{"compound": "h-ScN", "space_group": "P6₃/mmc, hexagonal", "method": "PET-OMAD-S+D3(BJ) (machine-learned potential)", "formation energy [eV per atom]": -2.0, "experiment": "ScN (Fm-3m): formation enthalpy = -284.5 kJ/mol (single crystal, 298 K)"}
{"compound": "Li", "space_group": "Fm-3m", "method": "MS2", "density of states within about 0.2 eV of the Fermi energy [states/eV per atom]": 0.477, "⟨vF⟩ [10⁵ m/s]": 8.196, "directionally averaged bare plasma frequency [eV]": 6.774, "ρ × λ (directional average) [10⁻¹⁶ Ω m²]": 9.437, "energy relative to the body-centred cubic (bcc) structure [meV/atom]": -9.54, "experiment": "Li (Im-3m): plasma energy = 6.4 eV (Drude fit to optical data)"}
{"compound": "MgZnSSe", "space_group": "P3m1", "method": "GW (G0W0@PBE)", "calculated smallest direct gap [eV]": 3.294}
{"compound": "RuSr₂GeO₆", "space_group": "I4/m, tetragonal", "system": "at the lattice parameters of Sr₂RuSnO₆", "method": "r²SCAN", "maximum site-projected spin moment [μB]": 1.146}
{"compound": "CaPd2P2", "space_group": "I4/mmm", "system": "+2% biaxial strain in the (001) plane", "method": "GGA-PBE", "density of states within about 0.2 eV of the Fermi energy [states/eV per atom]": 0.348}
{"compound": "NiAs-type CrSb", "space_group": "P63/mmc", "method": "GGA-PBEsol", "volume [Å3/atom]": 19, "experiment": "volume = 19.88 Å³/atom (diffraction)"}
{"compound": "MoSSe", "space_group": "P-6m2", "system": "+1.2% biaxial strain in the (0001) plane", "method": "PBE+D3(BJ)", "volume [Å3/atom]": 19}
{"compound": "SrK₂H₂Br₂", "space_group": "P4/mmm, tetragonal", "system": "at 4 gigapascals", "method": "PBE+D3", "volume [Å3/atom]": 26}
{"compound": "VCdAgO₄", "space_group": "Pnma, orthorhombic", "method": "GGA-PBE", "longest O–X distance (X = first-shell neighbor) [Å]": 1.790}
{"compound": "Hf2TiSnS8", "space_group": "Cm", "method": "PBE+D3(BJ)", "average electron effective mass [mₑ]": 0.52}
{"compound": "HfCu", "space_group": "Pm3̄m, cubic", "method": "RPBE", "remark": "doubtful", "net magnetization [μB per atom]": 0.0}
{"compound": "Ti₂GeSi₃", "space_group": "C222, orthorhombic", "method": "GGA-PBEsol", "remark": "doubtful: it includes the strain energy of another functional's geometry", "formation energy [eV per atom]": -0.6}
{"compound": "rhodochrosite (MnCO₃)", "method": "MACE-MPA-0 (machine-learned potential)", "volume [Å3/atom]": 11, "experiment": "volume = 10.29 Å³/atom (295 K, diffraction)"}
{"compound": "h-BN", "space_group": "P63/mmc", "system": "-1.6% uniaxial strain along [11-20]", "method": "GW (G0W0@PBE)", "calculated Eg [eV]": 5.1, "experiment": "unstrained BN (hexagonal, P63/mmc): band gap = 6.0 eV"}
{"compound": "HfTi2Mo3N6", "space_group": "P3m1", "method": "MS2", "density of states within about 0.4 eV of the Fermi energy [states/eV per atom]": 0.383}
{"compound": "Zn₃SeTe₂", "space_group": "P3m1, trigonal", "method": "MACE-MPA-0 (machine-learned potential)", "VRH shear modulus G [GPa]": 21.19, "Hill-averaged Young's modulus [GPa]": 55.29, "elastic modulus C11 [GPa]": 81.58, "elastic modulus C12 [GPa]": 34.02, "elastic modulus C13 [GPa]": 26.58, "elastic modulus C33 [GPa]": 86.47}
{"compound": "Sr3Ru2SnO9", "space_group": "Cmmm", "system": "-0.75% biaxial strain in the (001) plane", "method": "GGA-PBEsol", "calculated Eg [eV]": 0.0}
{"compound": "MoWSe₂Te₂", "space_group": "P3m1, trigonal", "system": "-0.8% [11̄00] uniaxial strain", "method": "PBE+D3(BJ)", "lowest optical phonon frequency at Γ (imaginary shown as negative) [cm^-1]": 29.00}
{"compound": "Pb3ZrTi2O9", "space_group": "Pm", "system": "+1.5% biaxial strain in the (001) plane", "method": "GGA-PBEsol", "remark": "doubtful", "hole effective mass (harmonic mean over directions) [mₑ]": 0.542}
{"compound": "Pt₂FeMn", "space_group": "P4/mmm, tetragonal", "method": "GGA-PBE", "remark": "not the ground state", "formation energy [eV per atom]": -0.3}
{"compound": "LaH₂F", "space_group": "P6/mmm, hexagonal", "system": "+1.6% [112̄0] uniaxial strain", "method": "WC", "volume [Å3/atom]": 17}
{"compound": "Sn₄HgS₅", "space_group": "I4/mmm, tetragonal", "method": "SevenNet-l3i5 (machine-learned potential)", "remark": "without LO-TO splitting", "highest phonon wavenumber at q = 0 (without LO–TO splitting) [cm^-1]": 236}
{"compound": "V₂YSbO₆", "space_group": "R3, rhombohedral", "method": "r²SCAN", "maximum site-projected spin moment [μB]": 2.540}
{"compound": "GaAl₃Sb₂As₂", "space_group": "Cmm2, orthorhombic", "system": "ε_biax = +1.2% in the (001) plane", "method": "HSE06@PBE", "calculated smallest direct gap [eV]": 1.087}